DFT results

crystal; space group; system; theory; remark; result; measured
VHfS4; C2/m; -; PBE; doubtful: it includes the strain energy of another functional's geometry; enthalpy of formation -1.2 eV/atom; -
Hf2SSe2Te; Cm; -; LDA; doubtful; near-Fermi-level density of states (DOS, window half-width ≈ 0.4 eV) 0.159 states/eV per atom; -
TiPtSi; Pnma; -1% (010) biaxial strain; PBEsol; -; "unit-cell edge length a 6.239 Å; lattice constant b 3.816 Å; lattice parameter c 7.252 Å; crystal density 10.43 g/cc; average distance from each atom to its closest neighbor 2.446 Å; shortest bond length from Si to its first coordination sphere 2.368 Å"; TiPtSi (Pnma): a = 6.336, b = 3.802, c = 7.337 Å (powder XRD, on the paper's own axes)
HfPbGe2; P-4m2; -; rSCAN; doubtful: it includes the strain energy of another functional's geometry; enthalpy of formation 0.3 eV/atom; -